Calculated properties

| Compound | Symmetry | Case | Functional | Remark | Result | experiment |
|---|---|---|---|---|---|---|
| AlGaP$_2$ | R3m, #160 | - | DFT-r2SCAN | doubtful: it includes the strain energy of another functional's geometry | energy relative to the ordered P$\bar{4}$m2 structure -0.623 meV atom⁻¹ | - |
| Ge$_2$NbTi | Cmmm, #65 | -0.5% (001) biaxial strain | DFT-r2SCAN | - | d$_{max}$ from Ge to its first coordination shell 3.065 angstrom; out-of-plane strain normal to (001) 0.461 % | - |
| GaN$_5$Sc$_2$Y$_2$ | Cm, #8 | - | revPBE | - | harmonic mean of the directional hole effective masses 0.608 m0 | - |
| tetrataenite (FeNi) | - | - | CHGNet 0.3.0 (machine-learned potential) | - | frequency of the lowest Γ-point optical mode (negative values denote imaginary frequencies) 129.6 1/cm | - |
| chalcopyrite AgGaTe$_2$ | - | - | DFT-PBE | doubtful | calculated lowest direct bandgap 0.175 eV | band gap 1.32 eV |
| GeSc$_4$Te$_7$ | P$\bar{3}$m1, #164 | - | rev-vdW-DF2 | - | electron effective mass 0.63 m0 | - |
| O$_4$SiSn | Cmmm, #65 | uniaxial [100] strain of -0.5% | DFT-PBE | - | mean atomic volume 10 Å³/atom | - |
| L12 AuCu3 | Pm-3m | - | DFT-PBE | - | density of states within about 0.2 eV of the Fermi energy 0.271 states/eV per atom; VRH shear modulus G 45.68 GPa; Young's modulus E in the Hill approximation 123.6 GPa; stiffness matrix element C11 176.2 GPa; stiffness matrix element C12 122.3 GPa; stiffness matrix element C44 65.13 GPa | C11 190.7 GPa (fcc, single crystal, ordered), C12 138.3 GPa (single crystal), C44 66.3 GPa (single crystal); AuCu3 (fcc, Fm-3m): Young's modulus 114.74 GPa (polycrystal) |